Computed values

PBE+D3(BJ) run on monoclinic GaIn3Se3S (Pm) finished: unit cell dimension a = 6.813 Å, unit cell dimension b = 3.927 Å, lattice parameter c = 8.467 Å, ρ = 5.203 g/cc, mean distance to the closest neighbouring atom = 2.542 Å, β angle of the conventional unit cell = 105.7 deg
DFT (PBE) run on orthorhombic NaGe2N3 (Cmc2_1) finished: unit cell dimension a = 9.961 Å, unit cell dimension b = 5.850 Å, lattice parameter c = 5.190 Å [experiment: a = 9.866, b = 5.783, c = 5.122 Å (powder, time-of-flight neutron diffraction, on the paper's own axes)]